Computed values

Q: What does HSE06+D3 give for a two-dimensional crystal of orthorhombic WMoS3Se [Pmc2_1] (2 layers)?
A: The calculated direct band gap is 1.910 eV.

Task: estimate the HSE06 result for O-site P (site 3 of 3) in orthorhombic Ba4AgAuO6 (barium silver gold oxide) [Cmcm] (1 in 12) (remark: doubtful).
Answer: calculated widest band gap in the vicinity of the Fermi level 1.558 eV, net spin magnetic moment per cell 0.000 Bohr magnetons and largest atomic spin magnetic moment 0.000 Bohr magnetons

Q: What does v2-sregTM give for the (100) surface of SmRu2Ge2 [I4/mmm] (4.2 Å film) (remark: doubtful)?
A: The vacuum work function is 4.31 eV.

Q: What does PBEsol give for monoclinic Na4Zn2FeCuF12 [Cm]?
A: The formation energy per atom is -2.32 eV/atom.

Q: What does BEEF-vdW give for neutral antisite W on the Co sublattice (next to 2 Co, 6 Rh, 2 Ti and 2 W) in tetragonal Ti-W-Rh-Co compound TiWRh3Co3 [P-4m2] (32-atom cell, from the pure elements) (remark: doubtful: it includes the strain energy of another functional's geometry)?
A: The formation energy E_f is 1.29 eV.

Q: What does HSE06 give for cubic magnesium nitride (Mg3N2) [Ia-3]?
A: The calculated widest band gap in the vicinity of the Fermi level is 2.776 eV and the calculated energy gap between occupied and unoccupied states is 2.776 eV.
When it is measured, the band gap is 2.8 eV.

Task: estimate the PBEsol result for Ta2MnFe [P4/mmm] (remark: without LO-TO splitting).
Answer: highest phonon wavenumber at q = 0 (without LO–TO splitting) 269 1/cm

Q: What does LDA give for the neutral Hf vacancy in a sheet of HfZrTaSe6 (hafnium zirconium tantalum selenide) (36-atom cell, from the pure elements)?
A: The formation energy E_f is 4.41 eV.

Q: What does PBEsol give for a neutral Au interstitial in PtAu7 [Fm-3m] (32-atom cell, Pt-rich)?
A: The formation energy E_f is 4.59 eV.

Task: estimate the r2SCAN+D3(BJ)+SOC result for Ag-site Zn in orthorhombic AgNCO [Cmcm] (8.33% Zn).
Answer: calculated widest band gap in the vicinity of the Fermi level 1.789 eV and calculated energy gap between occupied and unoccupied states 0.000 eV
When undoped AgNCO (Cmcm) is measured, the optical gap is 4.0 eV (optical).

Task: estimate the PBEsol result for Rb substituting for Ba in NiAs-type BaO [P63/mmc] (1 in 18).
Answer: substitution energy 3.61 eV

Task: estimate the vdW-DF3-opt1 result for orthorhombic Ta-Nb-Cu-Al compound TaNbCu2Al2 [Amm2] (remark: doubtful: the average over energy may be far from the value at the Fermi level itself, and can even change the other way).
Answer: DOS within ~0.4 eV of E_F 0.729 states/eV per atom

Q: What does PBEsol give for double perovskite Ba2NiMoO6 [Fm-3m]?
A: The Poisson's ratio (Hill) is 0.283, the v_L (polycrystal) is 6.004 km s⁻¹, the transverse acoustic velocity v_T in polycrystalline form is 3.301 km s⁻¹ and the Debye temperature from elastic constants is 469.5 K.

Q: What does MACE-MPA-0 (machine-learned potential) give for neutral antisite Ge on the Hf sublattice in trigonal HfRhGe (hafnium rhodium germanide) [P31m] (27-atom cell, from the pure elements)?
A: The formation energy E_f is 2.46 eV.

Task: estimate the r2SCAN result for the (11-20) surface plane of hexagonal SrAuP (strontium gold phosphide) [P6_3/mmc] (8.6 Å film).
Answer: surface formation energy 0.85 J/m^2

Task: estimate the HISS result for Rh substituting for Pt (11-fold site) in Pt2Si [P31m] (1 in 18).
Answer: DOS within ~0.4 eV of E_F 0.182 states/eV per atom